{"formula": "TaTiLaO6", "sg": "P-31c, no. 163", "case": "ε_biax = +1% in the (0001) plane, all other strains zero", "xc": "DFT-HSE06", "calculated E_g^dir [eV]": 5.225}
{"formula": "TlLi2AsBr6", "sg": "R-3, no. 148", "xc": "DD-r2SCANH", "calculated E_g^dir [eV]": 4.114}
{"formula": "HfGeO4", "sg": "Pmn21", "xc": "DFT-HSE06", "calculated E_g^dir [eV]": 3.970}
{"formula": "Hg2Mg2Se3Te", "sg": "R3m, no. 160", "case": "+1% (11-20) biaxial strain", "xc": "r2SCANh", "calculated E_g^dir [eV]": 0.814, "elastic strain energy [meV per atom]": 1.364, "half-trace of the in-plane stress tensor (compression negative) [GPa]": 0.747}
{"formula": "Ga2In2AsP2Sb", "sg": "P2, no. 3", "case": "at 2 GPa", "xc": "HLE16", "calculated E_g^dir [eV]": 0.527}
{"formula": "Zn3MgO4", "sg": "P-4m2, no. 115", "measured": "Mg0.25Zn0.75O (alloy, wurtzite, P63mc): band gap 3.8 eV (film, 300 K, optical absorption)", "xc": "DFT-r2SCAN", "calculated E_g^dir [eV]": 1.696}
{"formula": "Mo3WSe8", "sg": "P-6m2, no. 187", "case": "ε_[11-20] = -0.75%, uniaxial", "xc": "rVV10", "calculated E_g^dir [eV]": 1.225}
{"formula": "Sn2Ge3SiN8", "sg": "R3m", "case": "+1.5% uniaxial strain along [0001]", "xc": "r2SCANh", "calculated E_g^dir [eV]": 2.529}